r2SCAN meta-GGA predicts that NaNb6Se8 in P-3 has a formation energy from the elements of -1.04 eV/atom.

r2SCAN meta-GGA gives Co2Ni4B in P21/c a formation energy from the elements of -0.11 eV/atom.

r²SCAN+rVV10 gives Tl4ScOsO4F4 in Cmmm a formation energy from the elements of -2.02 eV/atom.

r²SCAN+rVV10 predicts that MnRu2Se5 in C2/m has a formation energy from the elements of -0.41 eV/atom.

r²SCAN+rVV10 gives PdAs2S4 in P21/c a formation energy from the elements of -0.25 eV/atom.

r2SCAN meta-GGA gives YScO3 in Ibca a formation energy from the elements of -3.83 eV/atom.

r2SCAN meta-GGA predicts that CuZn2O3 in Pm has a formation energy from the elements of -1.31 eV/atom.

r2SCAN meta-GGA predicts that CuZr2MoN4 in C2 has a formation energy from the elements of -1.13 eV/atom.

r2SCAN meta-GGA gives Sc2SnB2 in P-6m2 (NSP calculation) a formation energy from the elements of -0.75 eV/atom.

r²SCAN+rVV10 gives GaAlSbSe in P-3m1 a formation energy from the elements of -0.44 eV/atom.

r2SCAN meta-GGA gives YGa2 in P6/mmm a formation energy from the elements of -0.77 eV/atom. Experiment gives it a formation enthalpy of -204 kJ/mol (give or take 0.024, by direct synthesis calorimetry).

r²SCAN+U predicts that Ni3IrO5 in P-1 has a formation energy from the elements of -1.02 eV/atom.

r2SCAN meta-GGA predicts that Fe3Ga3Ge4 in Im-3m has a formation energy from the elements of 0.07 eV/atom.

r2SCAN meta-GGA predicts that PrZn3MnN4 in P21/m has a formation energy from the elements of -0.47 eV/atom.

r2SCAN meta-GGA gives Ag3RhHfO5 in C2/m a formation energy from the elements of -1.41 eV/atom.

r²SCAN+rVV10 predicts that Sb2SiTe5 in P-1 has a formation energy from the elements of -0.11 eV/atom.

r2SCAN meta-GGA gives GeBr2 in Fd-3m a formation energy from the elements of -0.55 eV/atom.

r²SCAN+rVV10 predicts that YAgTa2Te6 in P3 has a formation energy from the elements of -0.63 eV/atom.

GGA-PBEsol gives Co4Pd6Pt4Be in I4/mmm a formation energy from the elements of -0.12 eV/atom.

r²SCAN+rVV10 predicts that RhZn3Sb3 in P21/m has a formation energy from the elements of -0.16 eV/atom.

r²SCAN+U predicts that Ni2In4O9 in Cmcm has a formation energy from the elements of -1.50 eV/atom.

r2SCAN meta-GGA gives Co4PdS5 in I-4 a formation energy from the elements of -0.40 eV/atom.

r²SCAN+rVV10 predicts that CaCd7Al4As4S8 in R3m has a formation energy from the elements of -0.83 eV/atom.

r2SCAN meta-GGA gives WNi3Cu2 in Pmmn a formation energy from the elements of -0.03 eV/atom.